DFT results

SrMgZnGa2 [No. 119] ((110) biaxial strain, ε = +1.5%) was studied in PET-MAD-S 1.6 (machine-learned potential), where its lowest optical phonon at the zone centre (negative if imaginary) equals 90.97 cm⁻¹.

La3Zn2 [No. 139] was studied in r2SCAN, where its bulk modulus equals 34 GPa.

Within rVV10, GaIBr [No. 12] is found to have a bulk modulus of 14 GPa.

Within HISS, V2PtSi2 [No. 71] is found to have a density of states within about 0.2 eV of the Fermi level of 0.173 states/eV per atom.

K2CdThTe2S2 [No. 10] was studied in PET-MAD-S 1.6+D3(BJ) (machine-learned potential), where its bulk modulus equals 34 GPa.

Within r2SCAN, RuAl2 [Fddd] (-3% biaxial strain in the (001) plane) (remark: without LO-TO splitting) is found to have a top optical phonon of 491 cm-1.

Within r2SCAN, Al3P2As [No. 156] is found to have a lattice constant a of 3.917 Å, a lattice constant c of 9.595 Å, a density of 2.837 g/cm³, a mean distance to the nearest neighbour of 2.382 Å, a shortest distance from Al to its first shell of neighbours of 2.369 Å and a longest distance from Al to its first shell of neighbours of 2.452 Å.

Within r2SCAN, Sc2ZnGeN4 [No. 82] is found to have a calculated smallest direct gap of 3.344 eV.

Zr2SnS6 [No. 12] was studied in rVV10, where its mean electron mass equals 0.63 m_e.

Within RS-DDH, ordered Rb2S0.5Se0.5 [No. 166] (fixed Cs4SSe cell) is found to have a calculated smallest direct gap of 3.500 eV.

Within LDA, SnSe [Fmm2] (remark: doubtful) is found to have a volume of 26.7 Å³/atom. As measured, SnSe (Fm-3m) has a volume of 27.27 Å³/atom (diffraction).

Within SG4, CdIn2GeSb2As2 [Fmm2] is found to have a shear modulus (Hill average) of 21.88 GPa, a Young's modulus (Hill average) of 57.41 GPa, a highest zone-centre vibration of the computed cell of 234.7 cm⁻¹, an energy of mixing from CdIn2GeAs4 and CdIn2GeSb4 in the I-42m structure of 21.15 meV/atom, a Poisson's ratio (Hill average) of 0.312 and a longitudinal speed of sound in a polycrystal of 3.754 km/s.